Computed values

We ran GGA-PBE on InNiBr3 (Pnma) and found that its magnetic moment per atom is 0.40 μ_B/atom.
We ran GGA-PBEsol on BAl₂P₂As (Imm2, no. 44) and found that its reciprocal of the direction-averaged inverse hole effective mass is 0.275 m0, its modulus of rigidity (Hill average) is 58.80 GPa, its E_VRH is 147.1 GPa, its Poisson's ratio (Voigt–Reuss–Hill average) is 0.251 and its empirically predicted hardness HV is 8.878 GPa.
When MnRhSb6 (C2/m) is calculated with GGA-PBEsol, the magnetic moment per atom is 0.25 μ_B/atom.
When Ta₂CdO₆ (C2/m, no. 12) is calculated with GGA-PBEsol, the theoretical density is 7.891 g/cm^3, the average distance from each atom to its closest neighbor is 1.920 Å, the a is 9.981 Å, the lattice parameter b is 3.791 Å, the c-axis length is 7.059 Å and the lattice parameter β (conventional cell) is 116.0 deg.
We ran GGA-PBEsol on AlGaIn₂S₆ (R3, no. 146) and found that its V/N is 19.7 Å^3/atom.
When GaAl₃S₆ (R3, no. 146) is calculated with GGA-PBE, the θD^el is 482.5 K.
When Sc₂La₃N₅ (C2/m, no. 12) (under biaxial strain of +1% in the (001) plane) is calculated with GGA-PBEsol, the strain energy is 2.556 meV/atom and the ⟨σ∥⟩ (tension positive) is 2.764 GPa.
We ran GGA-PBEsol on rock-salt TiN (Fm-3m) (+0.75% uniaxial strain along [111]) and found that its V/N is 9.3 Å^3/atom. In experiments on unstrained TiN (Fm-3m), the volume is 9.51 Å³/atom (diffraction).
We ran PET-OMat-S+D3(BJ) (machine-learned potential) on GeSi₂N₄ (P2₁/m, no. 11) and found that its V/N is 11.1 Å^3/atom.
When PbSiO₃ (Pm-3m, no. 221) (under biaxial strain of -1.6% in the (111) plane) is calculated with PET-OMat-S (machine-learned potential), the V/N is 10.2 Å^3/atom. Experimentally, unstrained PbSiO3 (P2/c) has a volume of 14.93 Å³/atom (diffraction).
When NiCoCaAs₂ (I-4m2, no. 119) (under biaxial strain of -2% in the (110) plane) is calculated with GGA-PBEsol, the V/N is 15.7 Å^3/atom.
We ran r²SCAN on PdO (Fm-3m, no. 225) and found that its theoretical density is 8.973 g/cm^3, its average distance from each atom to its closest neighbor is 2.246 Å, its a is 4.492 Å and its closest interatomic contact involving palladium is 2.246 Å. In the lab, PdO (tetragonal, P42/mmc) shows a density of 8.22 g/cm³.
We ran PBE+D3(BJ) on AlB7N8 (Imm2) (at 8 GPa) (remark: doubtful) and found that its conduction-band effective mass is 0.99 m0.
When tetragonal TiBaO₃ (under biaxial strain of -1% in the (100) plane) is calculated with GW (G0W0 from PBE), the calculated minimum vertical band gap is 3.757 eV. When unstrained TiBaO3 (tetragonal, P4mm) is measured, the smallest direct gap is 3.05 eV (single crystal, 298 K, from k^2 extrapolation, optical absorption edge).
When MoWN₂ (P-3m1, no. 164) is calculated with GGA-PBE, the V/N is 10.1 Å^3/atom.
We ran GGA-PBEsol on Ge₁₅Si (Pm, no. 6) (uniaxial strain ∥ [010]: -4.5%, transverse dimensions constant) and found that its uniaxial normal stress (compression negative) is -7.008 GPa.
We ran TPSS on VTaSe₅ (I4mm, no. 107) (at 3 GPa) and found that its D(E) averaged from about 0.2 eV below to about 0.2 eV above EF is 0.591 states/eV per atom, its near-EF spin polarization is 20.17 % and its maximum local spin moment is 0.481 Bohr magnetons.
When InScN₂ (R-3m, no. 166) (+2% biaxial strain in (0001), no Poisson relaxation) is calculated with GGA-PBEsol, the strain energy is 13.66 meV/atom and the ⟨σ∥⟩ (tension positive) is 9.075 GPa.
We ran DFT-LDA on InS (Fm-3m) and found that its D(E) averaged from about 0.2 eV below to about 0.2 eV above EF is 0.474 states/eV per atom.
We ran MACE-MPA-0 (machine-learned potential) on MoV₃Ti₂N₆ (P3m1, no. 156) and found that its V/N is 9.3 Å^3/atom.
When LiSbCr₄O₈ (Imm2, no. 44) is calculated with r²SCAN (remark: doubtful: it includes the strain energy of another functional's geometry), the formation energy per atom is -2.16 eV atom⁻¹.
We ran GGA-PBE on Nb₂TaSb₃ (Cm, no. 8) (remark: without LO-TO splitting) and found that its maximum zone-center phonon frequency (no LO-TO splitting) is 230 cm⁻¹.
When AlGaSc₂O₆ (P-6m2, no. 187) (under biaxial strain of -1.2% in the (0001) plane) is calculated with PW91, the reciprocal of the direction-averaged inverse hole effective mass is 1.281 m0, the strain energy is 3.425 meV/atom and the ⟨σ∥⟩ (tension positive) is -4.011 GPa.
We ran GGA-PBE on Al₇V₄Er₄ (I4/mmm, no. 139) and found that its formation energy per atom is -0.17 eV atom⁻¹.